We ran r²SCAN on MgGeO$_3$ (magnesium metagermanate) in R32, no. 155 (+1.6% biaxial strain in the (11-20) plane) and found that its strain energy per atom is 5.385 meV atom⁻¹ and its average in-plane normal stress (+ tensile, − compressive) is 5.848 GPa. We ran PBE+D3(BJ) on ordered GaSe$_{0.625}$S$_{0.375}$ in Cm, no. 8 (-2.4% biaxial strain in the (100) plane) and found that its mean atomic volume is 22.7 Å³ per atom. When an ultrathin sheet of In$_2$Te$_3$ (indium(III) telluride) (+1% biaxial strain in its plane) is calculated with GGA-PBEsol, the WF is 5.43 eV. When TiAl3-type VPt$_3$ (-1% uniaxial strain along [110]) is calculated with GGA-PBEsol, the density of states within about 0.2 eV of the Fermi energy is 0.911 states/eV per atom, the mean Fermi speed is 3.162 10⁵ m/s, the spin polarisation near the Fermi level is 27.15 %, the maximum spin magnetic moment on a single atom is 0.528 μ_B, the strain energy per atom is 1.717 meV atom⁻¹ and the axial stress under uniaxial loading (tensile positive) is -3.949 GPa. As measured, unstrained VPt3 (phase not stated) has an ordered moment of 1 μB (for V, 1.7 K, atomically ordered). We ran PET-OMat-S (machine-learned potential) on Pd$_6$Si$_2$Ge in P$\bar{6}$, no. 174 and found that its mean atomic volume is 14.7 Å³ per atom. When TiCuKN₂ in P-4m2, no. 115 is calculated with PBE0, the calculated E$_g$ is 2.76 eV. We ran DFT-LDA on Zn4Se3Te in Cm (+2% uniaxial strain along [010]) and found that its mean atomic volume is 23.3 Å³ per atom. We ran r²SCAN on Zn$_2$Fe$_3$NiO$_8$ in R$\bar{3}$m, no. 166 and found that its maximum spin magnetic moment on a single atom is 4.080 μ_B. We ran GGA-PBEsol on ordered MgS$_{0.25}$Te$_{0.75}$ in P$\bar{4}$m2, no. 115 (-0.75% biaxial strain in the (001) plane) and found that its strain energy per atom is 0.395 meV atom⁻¹ and its average in-plane normal stress (+ tensile, − compressive) is -0.251 GPa. We ran rev-vdW-DF2 on Ge4SSe2Te in Pm (+1.2% uniaxial strain along [100]) and found that its longest Ge bond length in the first coordination shell is 2.615 Å and its average transverse strain is -0.394 %. We ran MACE-MPA-0 (machine-learned potential) on LiGaSe2 in Ibam (remark: without LO-TO splitting) and found that its highest Γ-point phonon frequency is 314 cm⁻¹. We ran PW91 on Ru$_2$IrAg in C2/m, no. 12 and found that its mean atomic volume is 14.9 Å³ per atom. When HfVSe$_4$ in Cmmm, no. 65 is calculated with WC (remark: doubtful: it includes the strain energy of another functional's geometry), the enthalpy of formation is -0.85 eV per atom. We ran DFT-LDA on SrMg$_2$Bi$_2$ in P$\bar{3}$m1, no. 164 and found that its mean atomic volume is 30.6 Å³ per atom. When ordered Ga$_{0.5}$Al$_{1.5}$O$_3$ in Cm, no. 8 (-0.8% uniaxial strain along [001]) is calculated with HSE06@PBE, the calculated E$_g$ is 5.74 eV. Experiment gives Ga0.5Al1.5O3 (alloy, R-3c) a band gap of 7.88 eV (film, XPS energy-loss onset). We ran GGA-PBEsol on Fe$_3$CoPt$_2$ in P3m1, no. 156 (remark: doubtful: the run may have ended in a false, metastable or unconverged electronic or spin state) and found that its density of states within about 0.2 eV of the Fermi energy is 1.657 states/eV per atom, its spin polarisation near the Fermi level is -10.05 % and its maximum spin magnetic moment on a single atom is 2.714 μ_B.